Compound; Symmetry; Case; measured; Method; Remark; Result
FeCuK₂Cl₆; P4/mmm; -; -; AM05; -; energy of formation -1.23 eV/atom
Mg6ZnO7; C2/m; -1% biaxial strain in the (100) plane; -; rigid-ion Morse (force field); -; "energy relative to the unstrained cell 2.086 meV/atom; mean in-plane stress, positive in tension -3.605 GPa"
GaAu₄La₂Sb; R3̄m; +2.4% (101̄0) biaxial strain; -; PBEsol; -; "energy relative to the unstrained cell 3.797 meV/atom; mean in-plane stress, positive in tension 1.255 GPa"
HfSeTe; P-6m2; on the lattice of MoSeTe; -; PBEsol; -; density of states within about 0.2 eV of the Fermi level 0.705 states/eV per atom
stannic bromide; P4̄3m; -; -; r²SCAN+D3(BJ); -; Poisson's ratio (Hill average) 0.222
CdHgPCl; Pmm2; +1.2% biaxial strain in the (010) plane; -; HSE06@PBE; -; calculated band gap 1.66 eV
Al₂NiRu; P4/mmm; -; -; LAK; doubtful: it includes the strain energy of another functional's geometry; energy of formation -0.71 eV/atom
ordered In₀.₅Ga₀.₅Sb; P3m1; -3% (0001) biaxial strain, out-of-plane dimension fixed; -; PBE; -; "energy relative to the unstrained cell 19.81 meV/atom; mean in-plane stress, positive in tension -3.367 GPa"
MoZrSe₂Te₂; P3m1; lattice fixed to that of WMoSe₂Te₂; -; PBE+D3(BJ); -; "mean distance to the nearest neighbour 2.655 Å; mean distance from the Zr site to its 6 nearest neighbours 2.773 Å"
CuI; -; sheet; -; GFN1-xTB (tight binding); without LO-TO splitting; top optical phonon 185 cm-1
Li3Zn; Fm-3m; -; -; SCAN; -; "density of states within about 0.2 eV of the Fermi level 0.438 states/eV per atom; mean Fermi velocity 7.736 10⁵ m/s"
rutile germanium oxide; P4₂/mnm; -; band gap = 4.68 eV (rutile, 10 K, optical absorption); r²SCAN; -; calculated smallest direct gap 2.514 eV
SnHf2SiO8; Imm2; -; -; PET-OMat-S (machine-learned potential); -; lowest optical phonon at the zone centre (negative if imaginary) 69.24 cm⁻¹
V₂Nb₄K₂O₁₃; C2/m; -; -; r²SCAN; -; largest spin moment on one atom 2.380 μB
Ru₂LaCaO₆; Fm3̄m; lattice fixed to that of BaLaRu₂O₆; -; PBE; -; "mean distance to the nearest neighbour 2.172 Å; mean distance from the Ca site to its 12 nearest neighbours 2.836 Å"
Hf3ZrO8; Cmmm; -; -; PW91; doubtful: it includes the strain energy of another functional's geometry; energy of formation -3.61 eV/atom
Ta3Nb3C2N4; Pm; -1.5% biaxial strain in the (010) plane, other dimensions held; -; PBE; -; calculated band gap 0.00 eV
TaWO4; Cmmm; -; -; PBEsol; -; energy of formation -2.27 eV/atom
WTi; P2₁/m; -; -; rev-vdW-DF2; -; "density of states within about 0.2 eV of the Fermi level 1.210 states/eV per atom; mean Fermi velocity 3.315 10⁵ m/s"
B2 CoTi; -; -; -; PBEsol; doubtful; "density of states within about 0.2 eV of the Fermi level 1.383 states/eV per atom; mean Fermi velocity 3.135 10⁵ m/s"
Tl₆Sb₅Bi; P4̄m2; -; -; PET-OMAD-S (machine-learned potential); -; energy of formation 0.18 eV/atom
TiO2; P6222; -; TiO2 (anatase, I41/amd): band gap = 3.14 eV (powder, single-beam photoacoustic spectroscopy); LDA; -; calculated band gap 3.38 eV
Li3OCl; Pm-3m; -; -; r²SCAN; -; energy of formation -2.01 eV/atom
PtCoGeSi; Pmn2₁; lattice fixed to that of CoNiGeSi; -; TPSS; -; density of states within about 0.2 eV of the Fermi level 0.229 states/eV per atom